rhombohedral Rb2Mn2O3(SeO3)2 (space group R3m) by PBE+U → V/N 15.6 Å³ per atom
tetragonal BaFe2Te4 (space group I4/m) by r²SCAN+rVV10 → magnetic moment per atom 0.00 Bohr magnetons per atom
rhombohedral RbTiSe2 (space group R-3m) by DFT-PBE → V/N 25.7 Å³ per atom
orthorhombic CdSnSCl2 (space group Cmcm) by DFT-HSE06 → computed min. direct gap 3.35 eV
monoclinic RbCr2F6 (space group C2/c) by a study of an altermagnet's splitting in HSE06 (with r²SCAN+U's k-mesh correction) (remark: from a coarse k-mesh) → average altermagnetic spin splitting (HSE06) 0.036 eV
CaNb2N4 (space group P2/c) by the learned potential PET-MAD, at its own relaxed structure and not DFT's → volume after relaxation with a machine-learning potential only 13.97 Å³ per atom, formation energy (MLIP relaxation, no DFT) -1.186 eV per atom, ΔE_hull from MLFF-only structural relaxation 35 meV per atom
tetragonal AgFeSiO4 (space group I-4) by r²SCAN+rVV10 → density ρ 4.41 g/cm^3, E_coh 5.34 eV per atom
orthorhombic V3O5 (space group Cmcm) by DFT-PBE → density ρ 4.32 g/cm^3, energy relative to the most stable decomposition products 23 meV per atom, E_coh 6.26 eV per atom, total DOS at the Fermi energy 0.75 per eV per atom [experiment: V3O5 (P2/c): density = 4.73 g/cm³]
2H-WS2 (space group P6_3/mmc) by r²SCAN+rVV10 → V/N 18.1 Å³ per atom [experiment: volume = 17.68 Å³/atom (diffraction)]
orthorhombic GaTaO4 (space group Pbcn) by HSEsol → ΔE_f -2.60 eV per atom
monoclinic Gd2NI3 (space group C2/m) by r²SCAN+rVV10 → ΔE_f -1.69 eV per atom
cubic NaCu3TiS4 (space group P-43m) by evGW0 from PBE → E_g^dir (evGW₀) 3.10 eV
Ba4Sb2IBr (space group R-3m) by DFT-HSE06 → computed energy band gap 1.50 eV
rhombohedral Cs2NaI (space group R-3m) by DFT-HSE06 → ΔE_f -0.78 eV per atom
cubic Cs2SiI6 (space group Fm-3m) by DFT-HSE06 → computed min. direct gap 0.81 eV
monoclinic RbKCrCl4 (space group P2_1) by r²SCAN+rVV10 → ΔE_f -1.94 eV per atom
monoclinic CrAs2O7 (space group P2_1) by r²SCAN+U → ΔE_f -1.52 eV per atom
monoclinic KBS2O8 (space group C2) by DFT-HSE06 → computed energy band gap 7.43 eV
Sr3Fe2TeO9 (space group P-3c1) by DFT-HSE06 → V/N 12.3 Å³ per atom
CuAl2-type FeSn2 by DFT-r2SCAN → ΔE_f 0.12 eV per atom
α-Gd2S3 by r²SCAN+rVV10 → ΔE_f -2.39 eV per atom
orthorhombic La3Al2Ge2 (space group Immm) by DFT-PBE → maximum local magnetic moment 0.15 μB, saturation magnetic polarisation J_s 0.00 T, absolute value of the spin polarization at E_F 0.0 %, energy by which FM order is favored over the best competing order -4 meV per magnetic atom
orthorhombic SrLaNiO4 (space group Cmmm), species: O2, start: crystal by r²SCAN+U → ΔE for O2 release 2.56 eV per molecule, mass of O2 liberated in step 1 per unit mass of starting material 1.6 %
monoclinic AlBN2 (space group P2_1/c) by DFT-HSE06 → computed energy band gap 4.65 eV